Computed values

## Zn4S2SeTe (I-4), Sb substituting for Se, 1 in 5
HSE06 results
cell length a: 5.720 Å
lattice parameter c: 11.27 Å
average of the 4 shortest interatomic distances from the doping site: 2.623 Å
relative change in volume per atom: 1.141 %

## Mg2ScPd (Cmcm)
r2SCAN results
cell length a: 3.935 Å
lattice constant b: 9.824 Å
lattice parameter c: 8.339 Å

## CaMgAgGa (F-43m)
r2SCAN results
cell length a: 6.972 Å

## AuCuSeS$_3$ (P2$_1$/m), gallium substitutional on selenium, doped with 25% gallium
r2SCAN results
cell length a: 4.641 Å
lattice constant b: 6.941 Å
lattice parameter c: 7.766 Å
average of the 3 shortest interatomic distances from the doping site: 2.517 Å
relative change in volume per atom: 0.413 %

## cubic BaZrO3 (Pm-3m), P substituting for O, 4.17% P
PBEsol results
cell length a: 4.218 Å
average of the 2 shortest interatomic distances from the doping site: 2.429 Å
relative change in volume per atom: 2.661 %

## In2Al2NP3 (Pmm2), C substituting for P (site 1 of 2), 1 in 12
r2SCAN results
cell length a: 3.789 Å
lattice constant b: 7.638 Å
lattice parameter c: 5.349 Å
average of the 4 shortest interatomic distances from the doping site: 2.089 Å
relative change in volume per atom: -3.057 %

## HfZr$_4$CN$_4$ (I4mm)
r2SCAN results
cell length a: 3.252 Å
lattice parameter c: 23.01 Å

## NaAlP$_2$Se$_6$, freestanding sheet
HSE06 results
cell length a: 6.449 Å
thickness between the outermost atoms: 3.426 Å

## H4MnPO5F (P-1)
r2SCAN+rVV10 results
cell length a: 5.429 Å
lattice constant b: 5.652 Å
lattice parameter c: 7.881 Å

## fluorite-type PtIn$_2$, manganese substitutional on platinum, 1 of 8 replaced
r2SCAN results
cell length a: 6.420 Å
average of the 8 shortest interatomic distances from the doping site: 2.798 Å
relative change in volume per atom: 0.734 %

## Ba$_3$MgY$_3$Se$_8$ (R$\bar{3}$m), bromine substitutional on selenium (6-fold site), 1 of 16 replaced
r2SCAN results
cell length a: 8.378 Å
lattice parameter c: 22.42 Å
average of the 6 shortest interatomic distances from the doping site: 3.137 Å
relative change in volume per atom: -0.001 %

## Ti$_2$Mo$_2$CN$_3$ (P3m1), niobium substitutional on titanium (next to 3 C and 3 N), 1 of 8 replaced
r2SCAN results
cell length a: 2.896 Å
lattice parameter c: 11.10 Å
average of the 6 shortest interatomic distances from the doping site: 2.203 Å
relative change in volume per atom: 0.906 %

## rhombohedral perovskite BiAlO$_3$, tellurium substitutional on aluminum, 1 of 8 replaced
HSE06 results
cell length a: 5.507 Å
lattice parameter c: 13.52 Å
average of the 6 shortest interatomic distances from the doping site: 2.273 Å
relative change in volume per atom: 6.378 %

## wurtz-kesterite Li$_2$ZnGeSe$_4$, sodium substitutional on lithium (site 1 of 2), 1 of 8 replaced
HSE06 results
cell length a: 6.625 Å
lattice constant b: 6.908 Å
lattice parameter c: 10.70 Å
average of the 4 shortest interatomic distances from the doping site: 2.808 Å
relative change in volume per atom: 2.109 %

## Y$_3$NiSn$_5$ (P31m), indium substitutional on tin (9-fold site), 1 of 15 replaced
r2SCAN results
cell length a: 7.732 Å
lattice parameter c: 4.232 Å
average of the 9 shortest interatomic distances from the doping site: 3.156 Å
relative change in volume per atom: -0.346 %

## Pb$_2$Sn$_2$S$_3$Se (R$\bar{3}$m), bismuth substitutional on lead, 1 of 8 replaced
r2SCAN results
cell length a: 4.210 Å
lattice parameter c: 41.34 Å
average of the 6 shortest interatomic distances from the doping site: 2.895 Å
relative change in volume per atom: 0.524 %

## CsCdAs (P4/nmm)
HSE06 results
cell length a: 4.677 Å
lattice parameter c: 8.885 Å
density: 5.471 g/cc
average nearest-neighbor distance: 3.089 Å
shortest interatomic contact: 2.821 Å

## stannite Cu$_2$HgSiTe$_4$, tantalum substitutional on mercury, 1 of 5 replaced
r2SCAN results
cell length a: 6.144 Å
lattice parameter c: 11.88 Å
average of the 4 shortest interatomic distances from the doping site: 2.682 Å
relative change in volume per atom: 0.056 %

## Ba$_3$Nb$_4$O$_{12}$ (Im$\bar{3}$m)
r2SCAN results
cell length a: 8.104 Å

## TaSnS$_2$Se$_2$ (P$\bar{1}$)
r2SCAN+D3(BJ) results
cell length a: 3.578 Å
lattice constant b: 6.623 Å
lattice parameter c: 7.005 Å
density: 6.086 g/cc
average nearest-neighbor distance: 2.550 Å
average bond length from Ta to its 6 closest atoms: 2.519 Å

## AuCu$_4$Sn (F$\bar{4}$3m), indium substitutional on tin, 1 of 4 replaced
r2SCAN results
cell length a: 6.969 Å
average of the 16 shortest interatomic distances from the doping site: 2.910 Å
relative change in volume per atom: -0.220 %

## BaZn$_2$Si$_2$ (I4/mmm)
r2SCAN results
cell length a: 4.495 Å
lattice parameter c: 10.11 Å
density: 5.270 g/cc
average nearest-neighbor distance: 2.692 Å
shortest interatomic contact: 2.439 Å
measured: a = 4.5, c = 10.2 Å

## NiZn$_6$ (Cmcm)
r2SCAN results
cell length a: 7.256 Å
lattice constant b: 6.410 Å
lattice parameter c: 8.343 Å

## Sr$_2$Mg$_5$In$_3$ (C222), barium substitutional on strontium, 1 of 6 replaced
PBEsol results
cell length a: 6.516 Å
lattice constant b: 6.542 Å
lattice parameter c: 13.24 Å
average of the 16 shortest interatomic distances from the doping site: 3.809 Å
relative change in volume per atom: 0.962 %